[r2SCAN] Pb3La4 (space group I-43d): highest mode slope = 3.3 cm-1/GPa, highest mode Gruneisen parameter = 1.30, least Gruneisen parameter of modes from 50 cm-1 = 0.5, bulk modulus = 46 GPa
[r2SCAN] In2S3 (space group R-3c): highest mode slope = 7.4 cm-1/GPa, highest mode Gruneisen parameter = 1.79, least Gruneisen parameter of modes from 50 cm-1 = 0.8, bulk modulus = 83 GPa [experiment: In2S3 (I41/amd): bulk modulus = 57 GPa (powder, 300 K, synchrotron X-ray diffraction in a diamond anvil cell)]
[r2SCAN] Bi2O3 (space group P-421c): highest mode slope = 4.4 cm-1/GPa, highest mode Gruneisen parameter = 0.24, least Gruneisen parameter of modes from 50 cm-1 = -1.0, bulk modulus = 35 GPa [experiment: bulk modulus = 38 GPa (powder, synchrotron X-ray diffraction in a diamond anvil cell)]
[r2SCAN] YbRh6As4 (space group P-6m2): highest mode slope = 3.0 cm-1/GPa, highest mode Gruneisen parameter = 2.10, least Gruneisen parameter of modes from 50 cm-1 = 1.3, bulk modulus = 190 GPa
[r2SCAN] B2 CoFe (space group Pm-3m): highest mode slope = 2.4 cm-1/GPa, highest mode Gruneisen parameter = 1.69, least Gruneisen parameter of modes from 50 cm-1 = 1.69, bulk modulus = 199 GPa [experiment: bulk modulus = 188 GPa (300 K)]
[r2SCAN+rVV10] trigonal elemental selenium (space group P3_121): highest mode slope = -10.8 cm-1/GPa, highest mode Gruneisen parameter = -0.71, least Gruneisen parameter of modes from 50 cm-1 = -0.71, bulk modulus = 15 GPa [experiment: bulk modulus = 9.1 GPa (hexagonal, 298 K)]
[r2SCAN] IrMg3O6 (space group R-3): highest mode slope = 5.2 cm-1/GPa, highest mode Gruneisen parameter = 0.95, least Gruneisen parameter of modes from 50 cm-1 = 0.2, bulk modulus = 144 GPa
[r2SCAN+rVV10] CrO2F2 (space group P21/c): highest mode slope = 0.6 cm-1/GPa, highest mode Gruneisen parameter = 0.01, least Gruneisen parameter of modes from 50 cm-1 = -0.24, bulk modulus = 19 GPa
[r2SCAN+rVV10] La2Bi (space group I4/mmm): highest mode slope = 5.1 cm-1/GPa, highest mode Gruneisen parameter = 2.20, least Gruneisen parameter of modes from 50 cm-1 = -0.3, bulk modulus = 49 GPa
[r2SCAN] Ca2Ga2O5 (space group Ima2): highest mode slope = 6.9 cm-1/GPa, highest mode Gruneisen parameter = 1.33, least Gruneisen parameter of modes from 50 cm-1 = 0.79, bulk modulus = 145 GPa
[r2SCAN+rVV10] Ge2TeSe (space group R3m): highest mode slope = 0.8 cm-1/GPa, highest mode Gruneisen parameter = 0.10, least Gruneisen parameter of modes from 50 cm-1 = -0.43, bulk modulus = 26 GPa [experiment: Ge2TeSe (alloy, R3m): bulk modulus = 43 GPa (synchrotron powder XRD in a diamond anvil cell)]
[r2SCAN] In2Sr4N (space group I4_1/amd): highest mode slope = 8.4 cm-1/GPa, highest mode Gruneisen parameter = 0.88, least Gruneisen parameter of modes from 50 cm-1 = 0.3, bulk modulus = 37 GPa
[r2SCAN+U] Ruddlesden–Popper FeSr2O3F: highest mode slope = 5.0 cm-1/GPa, highest mode Gruneisen parameter = 0.87, least Gruneisen parameter of modes from 50 cm-1 = 0.63, bulk modulus = 109 GPa
[r2SCAN+rVV10] WMoS4 (space group P-3m1): highest mode slope = 2.9 cm-1/GPa, highest mode Gruneisen parameter = 0.25, least Gruneisen parameter of modes from 50 cm-1 = 0.19, bulk modulus = 41 GPa
[r2SCAN] AlCoMn2 (space group F-43m): highest mode slope = 4.5 cm-1/GPa, highest mode Gruneisen parameter = 1.34, least Gruneisen parameter of modes from 50 cm-1 = 1.34, bulk modulus = 104 GPa
[r2SCAN+U] alpha-manganese(IV) fluoride: highest mode slope = 2.4 cm-1/GPa, highest mode Gruneisen parameter = 0.05, least Gruneisen parameter of modes from 50 cm-1 = -1.8, bulk modulus = 16 GPa
[r2SCAN] In5CoLa (space group P4/mmm): highest mode slope = 6.2 cm-1/GPa, highest mode Gruneisen parameter = 2.18, least Gruneisen parameter of modes from 50 cm-1 = 1.4, bulk modulus = 64 GPa
[r2SCAN] cubic scandium(III) oxide (space group Ia-3): highest mode slope = 4.7 cm-1/GPa, highest mode Gruneisen parameter = 1.30, least Gruneisen parameter of modes from 50 cm-1 = -0.7, bulk modulus = 182 GPa [experiment: bulk modulus = 154 GPa]
[r2SCAN] hexagonal vanadium diboride: highest mode slope = 4.3 cm-1/GPa, highest mode Gruneisen parameter = 1.34, least Gruneisen parameter of modes from 50 cm-1 = 0.93, bulk modulus = 292 GPa [experiment: bulk modulus = 322 GPa]
[r2SCAN] InY3O (space group Pm-3m): highest mode slope = 10.1 cm-1/GPa, highest mode Gruneisen parameter = 2.28, least Gruneisen parameter of modes from 50 cm-1 = 0.9, bulk modulus = 87 GPa
[r2SCAN] Cu7Ge (space group Fm-3m): highest mode slope = 3.8 cm-1/GPa, highest mode Gruneisen parameter = 2.39, least Gruneisen parameter of modes from 50 cm-1 = 1.7, bulk modulus = 155 GPa
[r2SCAN+U] NiSb2O4 (space group P42/mbc): highest mode slope = 6.3 cm-1/GPa, highest mode Gruneisen parameter = 0.55, least Gruneisen parameter of modes from 50 cm-1 = -3.4, bulk modulus = 64 GPa
[r2SCAN] Sn2Zn2Sr (space group P2_1/m): highest mode slope = 6.7 cm-1/GPa, highest mode Gruneisen parameter = 1.76, least Gruneisen parameter of modes from 50 cm-1 = 1.4, bulk modulus = 53 GPa
[r2SCAN+rVV10] black phosphorus (P): highest mode slope = 3.2 cm-1/GPa, highest mode Gruneisen parameter = 0.16, least Gruneisen parameter of modes from 50 cm-1 = -1.7, bulk modulus = 25 GPa [experiment: bulk modulus = 30.4 GPa (black, 298 K, isothermal)]